Simulation summary

- Sn2Sb2Se5 (P-3m1): the study of doping limits (r2SCAN+rVV10, against HSE06's band edges) n-type dopability limit below the conduction-band minimum (CBM) 0.31 eV, p-type Fermi-level pinning energy above the valence-band maximum -0.01 eV
- Ta8KCs15I48 (F-43m): DFT-HSE06 calculated bandgap 1.0 eV
- sulvanite-type copper vanadium selenide (100): DFT-r2SCAN surface energy 0.5 J/m^2
- Sr4Zr3TiO12 (I4mm): DFT-HSE06 calculated bandgap 4.4 eV
- BiSnLa (P4/nmm): DFT-r2SCAN surface energy of the most stable facet and termination 0.37 J/m^2, work function ϕ of the energetically favoured termination of the easiest-to-form crystal face 4.93 eV
- SnInCuSe4 (I-4), Al in an interstitial position (Al(i)): the study of a defect (r2SCAN, against HSE06's band edges) energy of formation of the defect with the Fermi energy at the gap centre, in the growth limit that favours it 1.83 eV, energy to form the interstitial from its elemental reservoir at a mid-gap Fermi level -0.18 eV
- NiAs-type IrSb: r2SCAN+rVV10 compression modulus 185 GPa
- Sn2Mg2As3P (C2), K in an interstitial position (K(i)): r2SCAN+rVV10 ΔV on adding one K atom 34.4 Å3, change in total magnetic moment of the cell on adding one K atom 0.00 μ_B
- wurtz-stannite GaCd2AgS4, neutral Ag vacancy (VAg): DFT-r2SCAN vacancy-induced Δμ_tot 0.00 μ_B
- Ni13Ga9 (C2/m): DFT-r2SCAN average volume per atom 12 Å^3/atom; vs experimental value: volume = 12.32 Å³/atom (diffraction)
- CdSnSb2 (I-42d), interstitial Fe: the study of a defect (r2SCAN+rVV10, against HSE06's band edges) energy of formation of the defect with the Fermi energy at the gap centre, in the growth limit that favours it 1.87 eV, energy to form the interstitial from its elemental reservoir at a mid-gap Fermi level 1.87 eV
- In31SbN32 (Pm-3m): r2SCANh mass density 8.51 g/cm3, E_hull (compound itself excluded from the hull) 215 meV per atom
- Sc5Te3 (P63/mcm), (10-11) surface: DFT-r2SCAN workfunction 3.1 eV
- SnMnCdO4 (P4122): DFT-HSE06 maximum atomic magnetic moment μ_max 4.22 μ_B, saturation magnetisation μ_0M_s 0.00 T, energy gain of the FM state over the most stable alternative spin configuration -16 meV per magnetic atom
- SnHgCu2Te2S2 (203) (P1): r2SCAN+rVV10 (remark: may be polar) surface energy 0.5 J/m^2
- TlBa16Al31O64 (P1): DFT-r2SCAN average volume per atom 15 Å^3/atom